First-principles data

## GaCl3 (P-31m, no. 162)
r2SCAN+rVV10 results
enthalpy of formation: -1.37 eV per atom
observed: GaCl3 (C2/m): formation enthalpy = -525 kJ/mol (298 K, thermochemical tables)

## Ti2Fe2Os2AlSb (P-4m2), (001) surface, no spin
r2SCAN meta-GGA results
surface formation energy: 2.78 J m⁻²

## NH4SmI4 (P2/c, no. 13)
r2SCAN meta-GGA results
atomic volume: 29.9 Å3/atom

## (110)-oriented Al3ZnCu2PdRh surface (P4mm, no. 99)
r2SCAN meta-GGA results
remark: on (110), next to Rh
kinetic barrier to dissociation of surface-bound H2 with the r2SCAN meta-GGA: 0.01 eV
r²SCAN co-adsorption energy of adjacent H2 fragments: -0.61 eV
r2SCAN TS energy for H2 dissociation relative to the gas-phase molecule and clean surface: -0.38 eV

## Ag2MgSiSe3S (Cm)
r2SCAN meta-GGA results
enthalpy of formation: -0.64 eV per atom

## Sc15AuGe8Se32 (C2/m, no. 12)
r2SCAN+rVV10 results
total magnetic moment per atom: 0.00 Bohr magnetons per atom

## GaCaGeN3 (Cc, no. 9)
r2SCAN meta-GGA results
computed band-gap energy: 3.06 eV

## Bi17GdTe17Se18S (P1, no. 1)
r2SCAN+rVV10 results
mass density: 7.17 g cm⁻³
energy relative to competing phases: 67 meV per atom
cohesive energy of the solid: 2.98 eV per atom

## YOCl (R-3m)
HSEsol results
atomic volume: 19.9 Å3/atom
observed: YOCl (P4/nmm): volume = 16.75 Å³/atom (diffraction)

## triclinic V2Sr2O7
DD-RSH-CAM with spin-orbit coupling results
computed excess of the smallest direct bandgap over the fundamental bandgap at the DD-RSH-CAM level: 0.03 eV

## (010)-oriented LuCs3H6 surface (C2/m, no. 12)
HSE06, as a correction to r2SCAN results
remark: about 0.6 eV less on a face of like energy
HSE06 E_vac − E_VBM at the most stable surface: 5.23 eV
depth of the HSE06 conduction band minimum below the vacuum level: 1.43 eV

## Al2Ga4O9 (C2/m, no. 12)
HSE06 hybrid DFT results
enthalpy of formation: -2.35 eV per atom

## TcTe7S4O27Cl (P1, no. 1)
r2SCAN+rVV10 results
bulk modulus B: 27 GPa

## W3VNi2Cu2O16 (P2, no. 3)
r2SCAN meta-GGA results
mass density: 7.40 g cm⁻³
energy relative to competing phases: 37 meV per atom
cohesive energy of the solid: 5.64 eV per atom
DOS(E_F): 0.25 per eV per atom

## Ga2Ni6O9 (P-31m, no. 162)
r2SCAN+U results
atomic volume: 9.6 Å3/atom

## (01-13)-oriented W2TiHfC4 surface (P-3m1, no. 164)
r2SCAN meta-GGA results
E_vac − E_F: 3.71 eV

## Co13Mn8Sb8 (R3m, no. 160)
r2SCAN meta-GGA results
total magnetic moment per atom: 1.35 Bohr magnetons per atom

## Mo6ThSe8 (R-3, no. 148)
HSE06 hybrid DFT results
computed band-gap energy: 1.19 eV

## rock-salt ThN (Fm-3m)
DFT (PBEsol) results
enthalpy of formation: -1.68 eV per atom
observed: formation enthalpy = -391.2 kJ/mol, or -2.027 eV/atom (298.15 K, National Bureau of Standards selected value)

## Rh5La6 (Amm2, no. 38)
r2SCAN meta-GGA results
modulus of rigidity: 15 GPa
tensile modulus: 41 GPa

## PtNiO3 (P-1, no. 2)
r2SCAN+U results
bulk modulus B: 215 GPa

## α-cristobalite SiO2
DD-r2SCANH results
excess of the smallest direct bandgap over the fundamental bandgap at the DD-r2SCANH level: 0.00 eV

## PbZnPtPd (Cmcm, no. 63)
r2SCAN meta-GGA results
enthalpy of formation: -0.40 eV per atom

## cubic TiSrO3 (Pm-3m, no. 221)
DD-r2SCANH with spin-orbit coupling results
computed band-gap energy: 3.73 eV
observed: band gap = 3.2 eV (bulk)